DFT results

tetragonal Bi2NiO6 [P42/mnm], spin polarisation off by DFT-PBEsol -> density of states within about 0.4 eV of the Fermi level 0.440 states/eV per atom, energy relative to the ferromagnetic start 11.93 meV per Ni atom
trigonal As2Cs3K2Rb [P3m1] by DFT-HSE06 -> density 3.351 g/cm³, mean distance to the nearest neighbour 3.610 Å, lattice constant a 5.961 Å, lattice constant c 11.47 Å, mean distance from the As site to its 11 nearest neighbours 3.780 Å
monoclinic C4CrMo2W [Cm] by optB88-vdW (remark: doubtful: it includes the strain energy of another functional's geometry) -> formation energy -0.19 eV per atom
monoclinic CuF4Ge [C2/c], P = 9 GPa by mBJ -> net magnetic moment 0.17 μB per atom
orthorhombic Lu2N3OTa [Immm] by HISS -> calculated smallest direct gap 1.771 eV
tetragonal CaGeN4SiZn [I-4], +2% (001) biaxial strain by DFT-r2SCAN -> volume 11.9 Å³ per atom
trigonal Au3CoIn2Sn3 [P3m1], with the lattice vectors of In2AgAu3Sn3 by vdW-DF2 -> net magnetic moment 0.19 μB per atom
rhombohedral Co4PtTi3 [R-3m] by rMS-RPBEl -> volume 12.7 Å³ per atom
rhombohedral Ca2NiO6Pd [R-3], R-3-type order, 100% pairs of dissimilar atoms by DFT-HSE06 -> energy relative to the R3 order 1.447 meV/atom
trigonal BaGeO6Os [P-31c] by DFT-r2SCAN (remark: doubtful: the gap is so narrow that the bands may be inverted) -> mean electron effective mass 1.96 electron masses
tetragonal Co3Ga6Ni2Rh [I4/mmm], -1.5% (110) biaxial strain by DFT-r2SCAN -> strain normal to the (110) plane 2.093 %
La2Ir4GaGe3 [P-4m2] by DFT-HSE06 -> density of states within about 0.2 eV of the Fermi level 0.512 states/eV per atom
monoclinic HfPt2Se6 [C2/m] by r2SCAN+rVV10 -> volume 23.5 Å³ per atom
monoclinic B2Cu2SSe3 [Pc] by MACE-MPA-0+D3(BJ) (machine-learned potential) -> volume 16.2 Å³ per atom
monoclinic HfMoO10W2 [Cm] by MACE-MPA-0 (machine-learned potential) -> shear modulus (Hill average) 64.90 GPa, Young's modulus (Hill average) 172.3 GPa, Poisson's ratio (Hill average) 0.328, longitudinal speed of sound in a polycrystal 6.225 km/s, transverse speed of sound in a polycrystal 3.151 km/s, elastic Debye temperature 430.7 K
cubic FRb [Fm-3m], with the lattice vectors of CsF by DFT-PBEsol (remark: without LO-TO splitting) -> highest zone-center phonon frequency 72 cm⁻¹ [lab value: unstrained FRb (Fm-3m): highest zone-centre phonon 156 cm⁻¹ (far-infrared reflection)]
orthorhombic CaPtSi3 [Cmmm] by DFT-HSE06 -> calculated band gap 0.00 eV [lab value: CaPtSi3 (I4mm): band gap 0 eV (a metal, no gap)]
orthorhombic O4PtZn2 [Cmmm] by DFT-r2SCAN (remark: doubtful) -> hole mass (harmonic mean over directions) 1.019 m_e
rhombohedral Sb3Sn [R-3m], -1% axial strain in the [11-20] direction by TASK -> density of states within about 0.2 eV of the Fermi level 0.254 states/eV per atom
C10H18Br2N4S2Sn [P-1], at 2 GPa by rVV10 -> lowest optical phonon at the zone centre (negative if imaginary) 47.43 cm⁻¹
hexagonal CsFeI3 [P63/mmc], in the ferromagnetic phase by DFT-HSE06 -> lattice constant a 8.308 Å, lattice constant c 6.906 Å, density 4.581 g/cm³, mean distance to the nearest neighbour 3.122 Å
tetragonal GaIn4N5 [I4/m], -0.8% axial strain in the [100] direction by DFT-HSE06 -> volume 11.9 Å³ per atom
monoclinic CoGe4Pt2 [C2/m] by optPBE-vdW (remark: doubtful: it includes the strain energy of another functional's geometry) -> formation energy -0.28 eV per atom
monoclinic AgCu3Ni [Cm] by MACE-MPA-0 (machine-learned potential) (remark: without LO-TO splitting) -> highest zone-center phonon frequency 217 cm⁻¹